Computed values

crystal & symmetry & functional & result & experiment \\
\hline
FeTeCl7 & P1, no. 1 & r²SCAN+rVV10 & mass density 2.84 g/cc; energy above the lowest-energy combination of other phases 2 meV/atom; E_coh 2.80 eV per atom & - \\
LaPdO3 & Pnma, no. 62 & PBEsol+DMFT at 600 K, paramagnetic & DMFT mass enhancement 1.5; electronic specific heat coefficient γ per formula unit from dynamical mean-field theory 5.9 mJ/(mol K²); largest single-axis instantaneous local moment from dynamical mean-field theory 1.18 μ_B; maximum single-axis long-lived local moment of the paramagnetic phase from DMFT 0.3 μ_B; Eg (DMFT, paramagnetic) 0.0 eV & - \\
LiAgGa2Te4 & I-4, no. 82 & DFT-HSE06 & calculated lowest direct bandgap 1.98 eV & - \\
NiB2S2 & P3m1, no. 156 & DFT-PBE & magnetic moment 0.00 μ_B/atom & - \\
Tl2AgAlF6 & Fm-3m, no. 225 & PBE0 & calculated bandgap energy 5.75 eV & - \\
SrMnO2 & P2_1/c, no. 14 & r²SCAN+U & maximum on-site magnetic moment 3.87 μ_B; saturation magnetization 0.00 T; energy gain of the FM state over the most stable alternative spin configuration -145 meV per magnetic atom & - \\
Mg3GaN3 & R3m, no. 160 & DFT-HSE06 & calculated bandgap energy 2.47 eV & - \\
K2CuNbSe4 & Fddd, no. 70 & DFT-r2SCAN & magnetic moment 0.00 μ_B/atom & - \\
Mg2In2Te5 & P2_1, no. 4 & DFT-PBE & magnetic moment 0.00 μ_B/atom & - \\
B2O3-II & - & r²SCAN0 & mean atomic volume 7.3 Å³/atom & B2O3 (P3121): volume = 9.05 Å³/atom (diffraction) \\
NaCaScO3 & C2, no. 5 & DFT-r2SCAN & incompressibility 122 GPa & - \\
USi & Pnma, no. 62 & DFT-r2SCAN & enthalpy of formation -0.36 eV per atom & USi (I4/mmm): formation enthalpy = -86.39 kJ/mol, or -0.4477 eV/atom (298 K, high-temperature oxidative drop calorimetry) \\
K2PdBi2 & Cmcm, no. 63 & DFT-PBE & mass density 5.86 g/cc; E_coh 2.41 eV per atom; DOS(EF) 0.61 per eV per atom & - \\
cubic perovskite PbTiO3 & - & DFT-r2SCAN & mass density 8.26 g/cc; energy above the lowest-energy combination of other phases 30 meV/atom; E_coh 5.72 eV per atom & PbTiO3 (tetragonal, P4mm): density = 7.95 g/cm³ (single crystal, 293 K) \\
Ti2Ta & I4/mmm & DFT-PBE & mean atomic volume 17.6 Å³/atom & - \\
Sr2Bi2Sn3I10 & R-3m, no. 166 & r²SCAN+rVV10 & enthalpy of formation -0.94 eV per atom & - \\